{"compound": "Cu2Hg2N", "space_group": "P4/mmm", "method": "GGA-PBE", "volume [Å³ per atom]": 17.8}
{"compound": "GaAl2P2As", "space_group": "P3m1", "method": "optB88-vdW", "volume [Å³ per atom]": 22.2}
{"compound": "SbGa2AlN4", "space_group": "P-42m", "method": "PET-MAD-S 1.6 (machine-learned potential)", "volume [Å³ per atom]": 12.6}
{"compound": "TaAg3", "space_group": "Pm-3m", "method": "EAM (force field)", "volume [Å³ per atom]": 17.1}
{"compound": "ThMn12-type SmTiFe11", "space_group": "Imm2", "method": "GGA-PBE", "volume [Å³ per atom]": 13.2}
{"compound": "PdCuNiSn", "space_group": "Pmm2", "method": "GGA-PBEsol", "volume [Å³ per atom]": 14.0}
{"compound": "BaZn2P2", "space_group": "P-3m1", "method": "PET-OMat-S (machine-learned potential)", "volume [Å³ per atom]": 22.7, "observed": "BaZn2P2 (I4/mmm): volume 21.37 Å³/atom (diffraction)"}
{"compound": "Nb2W5", "space_group": "C2/m", "system": "uniaxially strained by -1% along [100]", "method": "r²SCAN", "volume [Å³ per atom]": 16.3}
{"compound": "In2NAs", "space_group": "R3m", "system": "(11-20) plane strained biaxially by -0.5%", "method": "SevenNet-l3i5 (machine-learned potential)", "volume [Å³ per atom]": 21.7}
{"compound": "BaSi2", "space_group": "P6/mmm", "system": "uniaxially strained by +0.5% along [1-100]", "method": "GGA-PBEsol", "volume [Å³ per atom]": 24.4, "observed": "unstrained BaSi2 (P6/mmm): volume 26.87 Å³/atom (diffraction)"}
{"compound": "L12 PdFe3", "space_group": "Pm-3m", "method": "GGA-PBE", "volume [Å³ per atom]": 13.0, "observed": "volume 13.91 Å³/atom (diffraction)"}
{"compound": "Na3As-type Na3Sb", "method": "r²SCAN", "volume [Å³ per atom]": 29.1, "observed": "volume 29.48 Å³/atom (diffraction)"}